YTaO$_{4}$ [P$\bar{4}$m2, #115], pressure: 2.5 GPa
functional: r²SCAN
lattice constant a: 3.557 angstrom
cell length c: 5.349 angstrom
crystallographic density D$_{x}$: 8.191 g/cm3
nearest-neighbor distance averaged over all atoms: 2.098 angstrom
shortest O nearest-neighbour distance: 2.021 angstrom
largest O–ligand distance in the first coordination shell: 2.558 angstrom
lab value: YTaO4 (phase not stated) at ambient pressure: density = 7.5 g/cm³ (Nb-activated phosphor)

BaAuP [P$\bar{6}$m2, #187], uniaxially strained by +1.5% along [0001]
functional: r²SCAN
lattice constant a: 4.402 angstrom
cell length c: 13.92 angstrom
crystallographic density D$_{x}$: 7.788 g/cm3
nearest-neighbor distance averaged over all atoms: 2.840 angstrom
shortest P nearest-neighbour distance: 2.542 angstrom
largest P–ligand distance in the first coordination shell: 2.542 angstrom

Ag3AsS4 [Pmn21], at 1 GPa
functional: HSE06
lattice constant a: 7.834 angstrom
b lattice parameter: 6.956 angstrom
cell length c: 6.616 angstrom
crystallographic density D$_{x}$: 4.853 g/cm3
nearest-neighbor distance averaged over all atoms: 2.308 angstrom
shortest As nearest-neighbour distance: 2.168 angstrom
lab value: Ag3AsS4 (Pmn21): a = 7.801, b = 6.973, c = 6.567 Å (diffraction, on the paper's own axes)

VZrS$_{2}$Se$_{2}$ [P$\bar{3}$m1, #164], pressure: 1 GPa
functional: rev-vdW-DF2
lattice constant a: 3.508 angstrom
cell length c: 11.58 angstrom
crystallographic density D$_{x}$: 4.901 g/cm3
nearest-neighbor distance averaged over all atoms: 2.528 angstrom
shortest Zr nearest-neighbour distance: 2.539 angstrom
largest Zr–ligand distance in the first coordination shell: 2.539 angstrom

hexagonal SnCuLa₃Se₇ [#173], under biaxial strain of +2% in the (0001) plane
functional: r²SCAN
lattice constant a: 10.98 angstrom
cell length c: 6.230 angstrom
crystallographic density D$_{x}$: 5.878 g/cm3
nearest-neighbor distance averaged over all atoms: 2.600 angstrom
shortest Cu nearest-neighbour distance: 2.389 angstrom
largest Cu–ligand distance in the first coordination shell: 2.389 angstrom
lab value: unstrained SnCuLa3Se7 (hexagonal, P63): a = 10.721, c = 6.277 Å, density = 6.1208 g/cm³ (calculated from X-ray cell)

delafossite LaCuO$_{2}$
functional: HSE06
lattice constant a: 3.835 angstrom
cell length c: 17.04 angstrom
crystallographic density D$_{x}$: 5.383 g/cm3
nearest-neighbor distance averaged over all atoms: 1.967 angstrom
shortest Cu nearest-neighbour distance: 1.808 angstrom
largest Cu–ligand distance in the first coordination shell: 1.808 angstrom
lab value: a = 3.833, c = 17.092 Å (delafossite)

V$_{2}$B [I4/mcm, #140], pressure: 20 GPa
functional: r²SCAN
lattice constant a: 5.213 angstrom
cell length c: 4.301 angstrom
crystallographic density D$_{x}$: 6.404 g/cm3
nearest-neighbor distance averaged over all atoms: 2.201 angstrom
shortest V nearest-neighbour distance: 2.227 angstrom
largest V–ligand distance in the first coordination shell: 2.757 angstrom

W2MoSe6 [P-6m2]
functional: HSE06+D3
lattice constant a: 3.265 angstrom
cell length c: 20.27 angstrom
crystallographic density D$_{x}$: 8.321 g/cm3
nearest-neighbor distance averaged over all atoms: 2.512 angstrom
shortest W nearest-neighbour distance: 2.514 angstrom
largest W–ligand distance in the first coordination shell: 2.514 angstrom

infinite-layer SrCuO$_{2}$, uniaxially strained by +1.5% along [001]
functional: r²SCAN
lattice constant a: 3.899 angstrom
cell length c: 3.500 angstrom
crystallographic density D$_{x}$: 5.715 g/cm3
nearest-neighbor distance averaged over all atoms: 2.117 angstrom
shortest O nearest-neighbour distance: 1.950 angstrom
largest O–ligand distance in the first coordination shell: 1.950 angstrom
lab value: SrCuO2 (P4/mmm): a = 3.925 Å (synthesised at high pressure and temperature); unstrained SrCuO2 (Cmcm): density = 5.32 g/cm³ (single crystal, X-ray density)

Y$_{3}$RhAgPdGa$_{3}$ [P$\bar{6}$, #174], uniaxially strained by +0.75% along [11$\bar{2}$0]
functional: r²SCAN
lattice constant a: 7.360 angstrom
cell length c: 3.793 angstrom
crystallographic density D$_{x}$: 7.370 g/cm3
nearest-neighbor distance averaged over all atoms: 2.762 angstrom
shortest Pd nearest-neighbour distance: 2.817 angstrom
largest Pd–ligand distance in the first coordination shell: 2.901 angstrom

Co$_{2}$B [Fddd, #70], ferromagnetic order
functional: r²SCAN
lattice constant a: 4.074 angstrom
b lattice parameter: 7.211 angstrom
cell length c: 14.05 angstrom
crystallographic density D$_{x}$: 8.281 g/cm3
nearest-neighbor distance averaged over all atoms: 2.103 angstrom
lab value: Co2B (I4/mcm): density = 8.048 g/cm³ (X-ray)

Sr$_{5}$V$_{5}$O$_{14}$ [P$\bar{3}$m1, #164]
functional: PBE+U
lattice constant a: 5.744 angstrom
cell length c: 11.73 angstrom